Formula, Symmetry, System, Theory, Remark, Result, experimental value
ordered PbSe0.5Te0.5, No. 99, -, PBEsol, -, calculated VBM–CBM gap 0.36 eV, "PbSe0.5Te0.5 (alloy, Fm-3m): band gap 0.3 eV (300 K, optical gap)"
ScInAlN3, No. 156, "neutral vacant scandium site, 24-atom cell, from the pure elements", LDA, -, ΔE_f 9.24 eV, -
ordered WSe1.5Te0.5, No. 26, -, LDA, doubtful, effective mass of electrons 0.44 mₑ, -
chalcopyrite MgSiN2, -, "(110)-oriented surface, 9.8 Å film", r²SCAN, doubtful: it includes the strain energy of another functional's geometry, γ_surf 2.28 J m-2, -
TaVO5, No. 11, "(010)-oriented surface, 5.6 Å film", PBEsol, -, ionization potential 6.92 eV, -
PbSe, No. 63, "2D sheet, 1 layer", LDA, "doubtful: the k-points may have missed a band edge, or a crossing of bands", EA 3.53 eV, PbSe (Fm-3m): electron affinity 4.2 eV
half-Heusler ScPtSb, -, -, PBEsol, -, hole eff. mass (directional harmonic avg.) 0.225 mₑ; shear modulus (VRH average) 58.87 GPa; VRH-averaged elastic modulus E 152.7 GPa; elastic tensor component C11 189.4 GPa; elastic tensor component C12 93.11 GPa; elastic tensor component C44 67.34 GPa, -
Ru2Rh, No. 63, "(001)-oriented surface, 6.4 Å film", r²SCAN, -, electronic density of states near the Fermi level (within about 0.2 eV) 1.320 states/eV per atom, -
TiGeO4, No. 65, "(010)-oriented surface, 12.9 Å film", PBE0, -, calculated minimum direct energy gap 3.720 eV, -
rocksalt AgCl, -, -, r²SCAN, -, calculated VBM–CBM gap 1.43 eV, band gap 3.25 eV (indirect)
LuGaAl2O6, No. 146, "cadmium replacing gallium, 1 in 4", PBE, -, energy of substitution 3.66 eV, -
TaMo, No. 65, "manganese replacing molybdenum, 12.5% Mn", PBE, -, unit-cell parameter a 3.220 Å; b-axis length 4.639 Å; c-axis lattice parameter 4.441 Å; ⟨d⟩ from the doped site to its 8 NNs 2.762 Å; ΔV_atom/V_atom -1.608 %, -
MgZn4SSe4, R3m, -, BLYP, -, calculated minimum direct energy gap 1.494 eV, -
ordered Hf0.125Zr0.875Si, No. 5, -, PET-OMat-S (machine-learned potential), -, V/N 17.6 Å3/atom, -
CoIr, No. 129, "manganese replacing iridium (next to 4 Co and 8 Ir), 25% Mn", PBE, doubtful, ⟨d⟩ from the doped site to its 12 NNs 2.617 Å; ΔV_atom/V_atom -2.215 %, -
BaAg2SnS4, I222, "(010) surface, 3.6 Å film", HSEsol, -, calculated VBM–CBM gap 3.07 eV, "bulk BaAg2SnS4 (orthorhombic, I222): band gap 1.88 eV (single crystal)"
MgZnO2, P3m1, "(11-20) surface, 6.6 Å film", LDA, -, ionization potential 6.16 eV, -
ordered Ta0.25Nb0.75N, No. 187, -, PBEsol, -, unit-cell parameter a 2.954 Å; c-axis lattice parameter 11.03 Å, -
In2GaSb3, No. 156, "tin replacing indium (site 2 of 2), 1 in 8", PBEsol, -, unit-cell parameter a 4.530 Å; c-axis lattice parameter 11.15 Å; ⟨d⟩ from the doped site to its 4 NNs 2.850 Å; ΔV_atom/V_atom 1.178 %, -
ullmannite-type PdSbS, P213, -, PBE, -, V/N 20.5 Å3/atom, -
KNaTe, No. 62, -, PBEsol+D3(BJ), -, calculated VBM–CBM gap 1.87 eV, -
Mg3AsSb, No. 25, -, r²SCAN, -, E_form -0.59 eV atom⁻¹, -
MgO, F-43m, "neutral O interstitial, 32-atom cell", HSE06, -, calculated max. energy gap near E_F 4.987 eV; calculated ε(lowest unoccupied) − ε(highest occupied) 4.987 eV, "undoped MgO (magnesia, Fm-3m): band gap 7.8 eV"
GeSb2Te4, R3m, "sheet, 1 layer", LAK, doubtful, ionization potential 4.54 eV, -
Cs2CoNiCl6, No. 164, -, HSE06, -, calculated VBM–CBM gap 4.24 eV, -
Ti3Pd5, No. 123, -, MEAM (force field), -, V/N 15.2 Å3/atom, -
CuPt-ordered InGaP2, R3m, "(11-20) surface, 8.1 Å film", PET-MAD-S 1.6 (machine-learned potential), -, γ_surf 0.72 J m-2, -
Sc2GeSiO7, Cm, -, SevenNet-l3i5 (machine-learned potential), -, V/N 12.3 Å3/atom, -
Mo2SeTe3, P3m1, -, rVV10, -, calculated max. energy gap near E_F 0.538 eV; calculated ε(lowest unoccupied) − ε(highest occupied) 0.538 eV, -
CdI2-type HfSe2, -, "2D sheet, 2 layers", LAK, -, calculated VBM–CBM gap 0.96 eV, HfSe2 (P-3m1): band gap 1.13 eV (n-type)
WC-type TaC, No. 187, "(11-20)-oriented surface, 9.2 Å film", PBE, -, electron work function 4.12 eV, "TaC (Fm-3m): work function 3.7 eV (in vacuum, approximate)"
rhombohedral CrCl3, R-3, "sheet, 2 layers", r2SCAN+rVV10, -, EA 4.94 eV, -